Crystal  Symmetry  System  Method  Remark  Calculated bandgap energy [eV]  experiment
monoclinic Ti3Se4  C2/m  strained +1.5% in shear between [001] and [010]  r²SCAN  -  0.00  unstrained Ti3Se4 (C2/m): band gap = 0 eV (metallic, no gap)
cubic silver tantalate (AgTaO3)  Pm-3m  -1% (001) biaxial strain  PBEsol  -  1.62  -
hexagonal ReMoS4  P-6m2  P = 1 GPa  rev-vdW-DF2  -  0.00  -
tetragonal ZrHfSiGeO8  I-4m2  -  HSE06@PBE  -  6.89  -
rhombohedral SnSiGe2  R3m  +3% (0001) biaxial strain  LAK  -  0.00  -
As2Se3  C2/m  -1% biaxial strain in the (100) plane  HSE06@PBE  -  0.83  unstrained As2Se3 (phase not stated): optical gap = 1.78 eV (single crystal, 298 K, photon energy where absorption coefficient is 100 cm-1)
trigonal GeBi3SbTe7  P3m1  -  HSE03  doubtful: the step to a band edge, which was taken from another method's bands, may not hold here  0.51  -
trigonal GeSi7C8  P3m1  strained +2.25% in shear between [1-100] and [0001]  HSE06@PBE  -  2.84  -
monoclinic Mo7Nb  C2/m  -  LDA  -  0.00  -
tetragonal HgTi2C2  P4mm  -  PBEsol  -  0.00  -
anatase-type tin(IV) oxide  I41/amd  -  HSE06  -  3.22  SnO2 (P42/mnm): band gap = 3.7 eV (n-type)
rhombohedral Al2PbCeO6  R32  -  HSE06  -  1.19  -